1. CuScO$_{2}$ (space group Fm$\bar{3}$m), under an applied pressure of 8 GPa: DFT (LDA) calculated energy gap 2.06 eV; vs measured: CuScO2 (phase not stated) at ambient pressure: band gap = 3.5 eV
2. Li$_{6}$F$_{5}$Br (space group P2/m): DFT-PBE calculated energy gap 3.19 eV
3. CoAl$_{2}$O$_{4}$ (space group Fd$\bar{3}$m): DFT-r2SCAN calculated energy gap 2.28 eV; vs measured: CoAl2O4 (Fd-3m): band gap = 3.9 eV (powder, nanostructure, diffuse reflectance)
4. CdZnSeTe (space group P3m1), [11$\bar{2}$0] axis strained uniaxially by +1.6%: DFT (LDA) calculated energy gap 0.46 eV